Calculated properties

Formula	Symmetry	System	Method	Remark	Result	measured
NiCuSeTe	R3m, #160	-	r²SCAN	-	electronic density of states near the Fermi level (within about 0.2 eV) 0.542 states/eV per atom; mean Fermi speed 5.561 10⁵ m/s	-
W₃TaSe₈	Pmm2, #25	-	PBEsol	-	theoretical E_gap 0.00 eV	-
ZrS₂	P2₁/c, #14	-	PET-MAD-S 1.6 (machine-learned potential)	-	volume 20.9 A^3/atom	-
GaPt₂La₂As	Imm2, #44	-	SevenNet-0 (machine-learned potential)	without LO-TO splitting	highest-frequency Γ mode without LO–TO splitting 194 1/cm	-
Mo₂Ti₂CN₃	P3m1, #156	-1.5% uniaxial strain along [0001]	PBE	-	strain energy 4.596 meV/atom; uniaxial stress (tension positive) -9.532 GPa	-
WTaN₂	Pmm2, #25	+3% biaxial strain in the (010) plane, other dimensions held	AM05	-	electronic density of states near the Fermi level (within about 0.2 eV) 0.443 states/eV per atom; mean Fermi speed 4.680 10⁵ m/s	-
RuHfC	P6̄2m, #189	-	PET-MAD-S 1.6 (machine-learned potential)	without LO-TO splitting	highest-frequency Γ mode without LO–TO splitting 409 1/cm	-
MgCdSSe	R3m	-2.4% uniaxial strain along [0001]	PBEsol	-	a 4.194 Å; c-axis lattice parameter 19.79 Å; calculated density 4.094 g/cm³; average nearest-neighbor distance 2.483 Å; minimum first-shell distance around S 2.423 Å; maximum first-shell bond length around sulfur 2.538 Å	-
GaAl₂P₃	Cc, #9	+3% biaxial strain in the (001) plane	PBEsol	-	a 6.889 Å; b-axis lattice constant 11.93 Å; c-axis lattice parameter 6.621 Å; calculated density 2.819 g/cm³; average nearest-neighbor distance 2.368 Å; minimum first-shell distance around P 2.365 Å	-
Ba2RuTaO6	P4/mmm	-	PBE	-	volume 13.6 A^3/atom	-
InP₃O₉	Cc, #9	+0.8% biaxial strain in the (001) plane	PBE	-	electron effective mass m* 0.62 m₀	-
monoclinic CoSb2	P21/c	-0.5% uniaxial strain along [100]	PBE	-	electronic density of states near the Fermi level (within about 0.4 eV) 0.307 states/eV per atom; strain energy 0.295 meV/atom; uniaxial stress (tension positive) -0.793 GPa	-
ordered AgInSe₀.₅Te₁.₅	C2, #5	+1.2% biaxial strain in the (001) plane	PET-MAD-S 1.6+D3(BJ) (machine-learned potential)	-	strain energy 1.304 meV/atom; average in-plane normal stress (+ tensile, − compressive) 0.541 GPa	-
SnLi₄O₄	P1̄, #2	-	MACE-MPA-0 (machine-learned potential)	without LO-TO splitting	highest-frequency Γ mode without LO–TO splitting 648 1/cm	-
ordered PbZr₀.₅Ti₀.₅O₃	Pmm2, #25	-	MACE-MPA-0 (machine-learned potential)	-	G_VRH 24.03 GPa; VRH-averaged elastic modulus E 64.03 GPa; Poisson's ratio (Hill) 0.332; polycrystalline longitudinal sound velocity 3.614 km s⁻¹; aggregate shear-wave velocity VS 1.811 km s⁻¹; Debye temperature ΘD from the average sound velocity 246.8 K	PbZr0.5Ti0.5O3 (alloy): shear modulus 30 GPa (ceramic, sample possibly porous)
ordered Ba₀.₅Ca₀.₅WS₃	P4/mmm, #123	-	PBEsol	-	volume 20.9 A^3/atom	-
AlN	F-43m	-2% biaxial strain in the (111) plane	MEAM (force field)	without LO-TO splitting	highest-frequency Γ mode without LO–TO splitting 839 1/cm	AlN (F-43m): highest zone-centre phonon 646 cm⁻¹ (film, infrared spectroscopic ellipsometry)
HgSiN₂	P3m1, #156	at 7.5 GPa	r²SCAN	-	volume 11.8 A^3/atom	-
AgBaAs	P6₃/mmc, #194	-3% biaxial strain in the (10-10) plane	HSEsol	-	theoretical E_gap 0.58 eV	-
GaCu2Zn	P4/mmm	on the lattice of NiCu2Zn	LDA	without LO-TO splitting	highest-frequency Γ mode without LO–TO splitting 321 1/cm	-
Sc₃B₂N₅	C2/m, #12	-	PET-OMAD-S (machine-learned potential)	-	G_VRH 65.93 GPa; VRH-averaged elastic modulus E 171.9 GPa	-
γ-CuI	F-43m	started as Pc	vdW-DF-cx	-	theoretical E_gap 1.16 eV	band gap 3.12 eV (γ, zincblende, 0 K, direct)
ordered In₀.₅Ga₀.₅Se	I222, #23	-1% uniaxial strain along [010]	PBEsol	-	strain energy 0.388 meV/atom; uniaxial stress (tension positive) -0.442 GPa	-
Ta₃Al₃N₈	P6̄, #174	-	LDA	-	a 8.244 Å; c-axis lattice parameter 3.253 Å; calculated density 6.381 g/cm³; average nearest-neighbor distance 1.864 Å; minimum first-shell distance around Ta 1.875 Å; maximum first-shell bond length around tantalum 1.982 Å	-